Computed values

CuPt-ordered Ga2PAs, ε_biax = +2% in the (0001) plane, all other strains zero | MACE-MPA-0 (machine-learned potential) (remark: without LO-TO splitting) | highest zone-center phonon frequency: 323 cm⁻¹
Cd2MnZnS4 (Cm) | r2SCAN | net magnetic moment: 0.6 μB per atom
mercury beryllium telluride HgBe7Te8 (Pm) | SevenNet-0 (machine-learned potential) | bulk modulus: 52 GPa
zirconium oxide ZrO2 (P42/nmc) | PBEsol | static dielectric constant: 50 [experiment: static permittivity 26 (tetragonal, ceramic, 298 K, at 100 kHz)]
fcc Ir (Fm-3m) | r2SCAN | elastic constant C44: 277.5 GPa | Poisson's ratio (Hill average): 0.238 | longitudinal speed of sound in a polycrystal: 5.574 km/s | transverse speed of sound in a polycrystal: 3.267 km/s | elastic Debye temperature: 445.2 K [experiment: C44 270 GPa (0 K), Poisson's ratio 0.262 (fcc, 298 K, annealed), longitudinal speed of sound 5.38 km/s (298 K), transverse speed of sound 3050 m/s (fcc), Debye temperature 430 K (fcc)]
intermetallic Pt3Ga2Sn2 (Cm) | r²SCAN+rVV10 (remark: doubtful: it includes the strain energy of another functional's geometry) | formation energy: -0.5 eV per atom
Zr3Si3N8 (R3) | PBEsol | lattice constant a: 9.186 Å | lattice constant c: 6.701 Å | density: 4.781 g/cm³ | mean distance to the nearest neighbour: 1.810 Å
hexagonal CrSi2, uniaxial strain ε = +2.4% along [0001] | PBEsol | hole mass (harmonic mean over directions): 1.109 m_e | energy relative to the unstrained cell: 7.572 meV/atom | uniaxial stress, positive in tension: 8.494 GPa [experiment: unstrained CrSi2 (C40, P6222): hole mass 5 m_e (density-of-states, approximate)]
Fe2BSb (P21) | MACE-MPA-0 (machine-learned potential) (remark: without LO-TO splitting) | highest zone-center phonon frequency: 591 cm⁻¹
VPtS2Se2, sheet, in the SnPtS2Se2 lattice | PBEsol (remark: doubtful) | density of states within about 0.2 eV of the Fermi level: 0.402 states/eV per atom | spin polarisation near the Fermi level: 86.09 %
intermetallic TaNbCo4 (R-3m), uniaxial strain ε = -3% along [1-100] | PBEsol | density of states within about 0.4 eV of the Fermi level: 1.442 states/eV per atom | spin polarisation near the Fermi level: -2.14 % | largest spin moment on one atom: 0.137 μB | energy relative to the unstrained cell: 13.24 meV/atom | uniaxial stress, positive in tension: -11.57 GPa
Zn6SeTe5 (P3m1), uniaxial strain ε = +1% along [1-100] | vdW-DF-cx | hole mass (harmonic mean over directions): 0.249 m_e | energy relative to the unstrained cell: 0.556 meV/atom | uniaxial stress, positive in tension: 0.629 GPa
Ti4Si3Ge (P2/m), -1.2% biaxial strain in the (001) plane | PBEsol | density of states within about 0.2 eV of the Fermi level: 0.537 states/eV per atom | energy relative to the unstrained cell: 3.141 meV/atom | mean in-plane stress, positive in tension: -2.267 GPa
BAlAsSb (Pmm2) | PBEsol | density: 4.723 g/cm³ | mean distance to the nearest neighbour: 2.286 Å | lattice constant a: 3.782 Å | lattice constant b: 3.846 Å | lattice constant c: 5.668 Å | mean distance from the B site to its 4 nearest neighbours: 2.254 Å
hexagonal MoP, ε_biax = -2.25% in the (0001) plane, all other strains zero | LDA | lowest optical phonon at the zone centre (negative if imaginary): 443.8 cm⁻¹
tin tungsten oxide SnWO5 (Pm), ε_biax = +1% in the (001) plane, all other strains zero | PBEsol (remark: doubtful) | hole mass (harmonic mean over directions): 2.117 m_e
cadmium chloride CdCl2, sheet | HSE06@PBE | electron affinity: 3.8 eV
perite PbBiO2Cl, ε_biax = -3% in the (100) plane, all other strains zero | PBEsol | mean distance to the nearest neighbour: 2.437 Å | shortest distance from Cl to its first shell of neighbours: 3.152 Å | longest distance from Cl to its first shell of neighbours: 3.553 Å
hafnium tantalum carbide Hf4TaC5 (R-3m) | PBE | density of states within about 0.2 eV of the Fermi level: 0.209 states/eV per atom
hexagonal diamond Si, +1% [1-100] uniaxial strain, lateral dimensions fixed | PBEsol (remark: without LO-TO splitting) | highest zone-center phonon frequency: 499 cm⁻¹ [experiment: unstrained Si (4-layer polytype, P63/mmc): highest zone-centre phonon 516 cm⁻¹ (powder, Raman at room temperature)]
Sn7Si3 (Imm2), +1% biaxial strain in the (001) plane | PBEsol | volume: 24 Å³ per atom
strontium gold manganese arsenide SrAuMnAs2 (I-4m2) | WC | density of states within about 0.2 eV of the Fermi level: 0.261 states/eV per atom | spin polarisation near the Fermi level: 54.31 % | largest spin moment on one atom: 3.647 μB
SnCu (R-3m) | PBEsol | density of states within about 0.2 eV of the Fermi level: 0.353 states/eV per atom
Zn2Ta2VO8 (C2/c) | r2SCAN | largest spin moment on one atom: 2.560 μB
strontium copper manganese arsenide SrCuMnAs2 (I-4m2) | r2SCAN | volume: 21 Å³ per atom
manganese platinum telluride MnPtTe2 (Imm2), ε_biax = +3.6% in the (001) plane, all other strains zero | PBE | density of states within about 0.2 eV of the Fermi level: 0.626 states/eV per atom | spin polarisation near the Fermi level: -14.77 % | largest spin moment on one atom: 4.077 μB
WMoTe4 (P-6m2), +3% biaxial strain in the (0001) plane | PBEsol | calculated band gap: 0.5 eV
scandium indium aluminum nitride ScInAlN3 (C2/m) | SevenNet-l3i5 (machine-learned potential) (remark: without LO-TO splitting) | highest zone-center phonon frequency: 690 cm⁻¹
Sc3BSn (Pm-3m), +2% [111] uniaxial strain, lateral dimensions fixed | PBE (remark: without LO-TO splitting) | highest zone-center phonon frequency: 460 cm⁻¹
InAl5P2As4 (Pmm2), biaxially strained by +2.4% in the (010) plane | PBEsol | lattice constant a: 4.108 Å | lattice constant b: 3.962 Å | lattice constant c: 17.43 Å | density: 3.578 g/cm³ | mean distance to the nearest neighbour: 2.460 Å | shortest distance from In to its first shell of neighbours: 2.548 Å
indium scandium oxide InScO3 (C2/m) | SevenNet-l3i5 (machine-learned potential) (remark: without LO-TO splitting) | highest zone-center phonon frequency: 628 cm⁻¹
SrPd2PAs (P4mm) | PBEsol | formation energy: -0.8 eV per atom